Compound  Space group  System  Functional  Result  measured
tetragonal silicon disulfide  I-42d, No. 122  on the lattice of GeS2  DFT-PBEsol  lowest zone-center optical phonon frequency (negative if imaginary) 103.5 cm-1  -
Cd4Zn4STe7  Cm  -  MACE-MPA-0+D3(BJ) (machine-learned potential)  lowest zone-center optical phonon frequency (negative if imaginary) 23.72 cm-1  -
wurtzite AlP  P63mc  -  GFN1-xTB (tight binding)  lowest zone-center optical phonon frequency (negative if imaginary) 94.18 cm-1  -
Mg2SnSiO6  R3  -  DFT-r2SCAN  lowest zone-center optical phonon frequency (negative if imaginary) 203.5 cm-1  -
GaYN₂  P-3m1, No. 164  -  DFT-PBEsol  lowest zone-center optical phonon frequency (negative if imaginary) -223.3 cm-1  -
CuSnO₂  -  atomically thin sheet  DFT-r2SCAN  lowest zone-center optical phonon frequency (negative if imaginary) 159.0 cm-1  -
In₂PSb  P-4m2, No. 115  -  DFT-r2SCAN  lowest zone-center optical phonon frequency (negative if imaginary) 36.78 cm-1  -
Tl₃AsSe₂S  Cm, No. 8  -  DFT-PBE  lowest zone-center optical phonon frequency (negative if imaginary) 23.64 cm-1  -
potassium iodide  P6₃/mmc, No. 194  at 1 GPa  MACE-MPA-0 (machine-learned potential)  lowest zone-center optical phonon frequency (negative if imaginary) 52.13 cm-1  -
Si2GeSn  Pmm2  +3% biaxial strain in the (001) plane  DFT (LDA)  lowest zone-center optical phonon frequency (negative if imaginary) 79.73 cm-1  -
Ru₂RhTa  P4/mmm, No. 123  -  SevenNet-0 (machine-learned potential)  lowest zone-center optical phonon frequency (negative if imaginary) 30.33 cm-1  -
3C-silicon carbide  F-43m, No. 216  -1% biaxial strain in the (111) plane  DFT-PBE  lowest zone-center optical phonon frequency (negative if imaginary) 783.7 cm-1; relative permittivity ε_r (electronic contribution, averaged over directions) 6.933; n_∞ (orientational average) 2.633; birefringence (n_e − n_o) 0.019  unstrained SiC (3C, F-43m): refractive index 2.64 (at 620 nm, 293 K); unstrained SiC (F-43m): electronic permittivity 6.52; unstrained SiC (α (4H or 6H)): size of the birefringence 0.043 (single crystal, at 589 nm)